DFT results

ordered Sn₀.₅Si₁.₅GeC (#6), biaxially strained by -0.8% in the (010) plane / DFT-r2SCAN / volume: 16.4 Å³/atom
ZnS (#186), initialized in the P63mc phase / DFT-PBEsol / volume: 19.2 Å³/atom [lab value: volume 19.78 Å³/atom (16-layer polytype, diffraction)]
LiCaGa₂ (#216) / PET-MAD-S 1.6 (machine-learned potential) / volume: 18.9 Å³/atom
K₂PbCuBr₆ (#225) / DFT-r2SCAN / volume: 32.5 Å³/atom
BiSbSe₂Te (#160) / DFT (LDA) / volume: 28.2 Å³/atom
AlBP2 (P1), Cm order / PBE+D3 / volume: 15.8 Å³/atom
WMo5C6 (Amm2), -0.5% uniaxial strain along [001] / TPSS / volume: 10.4 Å³/atom
ordered GaP₀.₆As₀.₄ (#160) / DFT-PBE / volume: 22.0 Å³/atom
willemite-II Si3N4 (I-43d), at 1.5 GPa / DFT-PBE / volume: 9.7 Å³/atom [lab value: Si3N4 (P63/m) at ambient pressure: volume 10.39 Å³/atom (150 K, diffraction)]
NbAg (#65) / DFT-PBEsol / volume: 16.9 Å³/atom
BiSbSeTe₂ (#8), biaxially strained by +4.5% in the (001) plane / PET-OMat-S+D3(BJ) (machine-learned potential) / volume: 32.3 Å³/atom
ordered Mg₀.₇₅Hg₀.₂₅S₀.₂₅Te₀.₇₅ (#25) / PET-OMat-S (machine-learned potential) / volume: 32.2 Å³/atom
AgAl (P-6m2), -2% biaxial strain in the (0001) plane / EAM (force field) (remark: doubtful: it relaxed to a cell whose proportions differ from the given one's by over 8%) / volume: 16.5 Å³/atom [lab value: unstrained AgAl (R-3m): volume 17.18 Å³/atom (diffraction)]
ordered In₀.₅Ga₀.₅N (#31) / DFT-PBE / volume: 13.8 Å³/atom
K2Sr3La2O7 (Immm), +2.4% uniaxial strain along [100] / PET-OMAD-S (machine-learned potential) / volume: 18.2 Å³/atom
TaWAl₁₀ (#149), +1.2% axial strain in the [112̄0] direction / EAM (force field) / volume: 16.9 Å³/atom
eta-AuSn₄ (#68) / SCAN / volume: 25.2 Å³/atom [lab value: AuSn4 (Aea2): volume 24.84 Å³/atom (diffraction)]
ordered Hf₀.₄Zr₀.₆C (#166) / DFT-r2SCAN / volume: 12.8 Å³/atom
IrPt₂NiSi₂ (#166) / PET-MAD-S 1.6 (machine-learned potential) / volume: 14.9 Å³/atom
HfTe (#187) / DFT-PBEsol / volume: 22.6 Å³/atom
ordered Ga₁.₅Al₀.₅O₃ (#146), biaxially strained by +1.5% in the (0001) plane / DFT-PBE / volume: 10.0 Å³/atom
ordered In₀.₅Ga₀.₅As₀.₅Sb₀.₅ (#25) / DFT-PBE / volume: 29.8 Å³/atom
NbSSe (P63mc) / optB88-vdW / volume: 21.6 Å³/atom
Ta3VO10 (Amm2), +0.8% biaxial strain in the (001) plane / DFT-PBEsol / volume: 16.5 Å³/atom